{"compound": "LaYAl2O6", "space_group": "R32, #155", "system": "-2.4% biaxial strain in the (0001) plane", "method": "DFT (PBE)", "cell volume per atom [Å³/atom]": 10}
{"compound": "Co4Fe2AlGe", "space_group": "P4/nmm, #129", "method": "PET-OMat-S (machine-learned potential)", "min. optical phonon freq. at Γ (imag. as negative) [1/cm]": 108.8}
{"compound": "TiOF2", "space_group": "P4/mmm, #123", "system": "at 4.5 GPa", "method": "hybrid DFT (HSE06)", "calculated direct gap Eg,dir [eV]": 3.881}
{"compound": "AuTlH4", "space_group": "Cmmm, #65", "method": "rev-vdW-DF2", "cell volume per atom [Å³/atom]": 13}
{"compound": "Sc2GaAlO6", "space_group": "P-6m2, #187", "system": "-2.4% biaxial strain in the (11-20) plane", "method": "SevenNet-0 (machine-learned potential)", "cell volume per atom [Å³/atom]": 11}
{"compound": "Mg3Hg", "space_group": "P63/mmc, #194", "method": "PET-MAD-S 1.6 (machine-learned potential)", "cell volume per atom [Å³/atom]": 21, "measured": "volume = 22.16 Å³/atom (diffraction)"}
{"compound": "RbMnB3F12", "space_group": "Cm, #8", "method": "PBE+U", "cell length a [Å]": 8.225, "unit cell dimension b [Å]": 10.12, "c-axis length [Å]": 6.642, "conventional-cell β [°]": 90.20}
{"compound": "vacancy-ordered layered perovskite Cs3Bi2Br9", "method": "PBE+D4", "calculated direct gap Eg,dir [eV]": 2.476, "measured": "band gap = 2.54 eV (undoped)"}
{"compound": "FeCo2NiB4", "space_group": "Pm, #6", "system": "-4.5% biaxial strain in the (100) plane", "method": "DFT (PBE)", "cell volume per atom [Å³/atom]": 7}
{"compound": "CuAu-ordered AgInSe2", "method": "optB88-vdW", "bulk modulus K [GPa]": 46, "measured": "AgInSe2 (chalcopyrite, I-42d): bulk modulus = 42 GPa"}
{"compound": "Ba3HfSn2O9", "space_group": "P4/mmm, #123", "method": "SCAN", "remark": "doubtful: it includes the strain energy of another functional's geometry", "formation energy [eV atom⁻¹]": -3.0}
{"compound": "PtNi3Si4", "space_group": "R3, #146", "system": "at 3 GPa", "method": "DFT-LDA", "volume change [%]": -1.394}
{"compound": "paraelectric SnPS3", "system": "+1.5% biaxial strain in the (001) plane", "method": "PET-OMat-S (machine-learned potential)", "strain energy per atom [meV per atom]": 1.098, "direction-averaged in-plane stress σip (positive for tension) [GPa]": 0.444}
{"compound": "Co2Pd2SiGe", "space_group": "P3m1", "method": "DFT (PBEsol)", "density of states within about 0.2 eV of the Fermi energy [states/eV per atom]": 0.660}
{"compound": "CuCo3", "space_group": "P-6m2", "method": "PET-OMat-S (machine-learned potential)", "min. optical phonon freq. at Γ (imag. as negative) [1/cm]": 87.93}
{"compound": "PtPd5Ge2Si", "space_group": "Pm, #6", "method": "LAK", "density of states within about 0.2 eV of the Fermi energy [states/eV per atom]": 0.207}